As1 Fr1 N2 (space group Fd3̄m, no. 227) by r2SCAN meta-GGA => heat of formation 0.29 eV/atom
layered perovskite K₂SrTa₂O₇, under 12 GPa pressure by DFT-LDA => atomic volume 12.7 Å^3/atom; vs measured: K2SrTa2O7 (I4/mmm) at ambient pressure: volume 14.42 Å³/atom (diffraction)
tetragonal LaVO4 (space group I41/amd), +2% uniaxial strain along [001] by DFT (PBEsol) => frequency of the lowest Γ-point optical mode (negative values denote imaginary frequencies) 84.14 1/cm, mean κ_lat (T = 300 K) 6.685 W/(m·K), κL (⊥ c, 300 K) 6.078 W/(m·K), lattice thermal conductivity κL along c at 300 K 7.898 W/(m·K), isotropic average of the lattice thermal conductivity tensor at 300 K in the absence of isotopic disorder 6.690 W/(m·K)
Na2RuClBr5 (space group I4mm) by r2SCAN meta-GGA => frequency of the lowest Γ-point optical mode (negative values denote imaginary frequencies) -38.88 1/cm
Ga2 In1 S3 Sc6 (space group C2/m, no. 12) by r2SCAN meta-GGA => In–neighbour distance averaged over the 6 closest atoms 2.928 Å, Ga–neighbour distance averaged over the 6 closest atoms 2.871 Å
Ir1 P1 Zr1 (space group F4̄3m, no. 216) by WC => calculated minimum direct band gap 0.898 eV
Ru1 Ta5 (space group Cmmm, no. 65) by HSE06 hybrid DFT => DOS near EF (about ±0.2 eV) 0.684 states/eV per atom
ω-Nb, ε_[11̄00] = +3%, uniaxial by HSE06 hybrid DFT => atomic volume 18.5 Å^3/atom; vs measured: unstrained Nb (Im-3m): volume 18.07 Å³/atom (diffraction)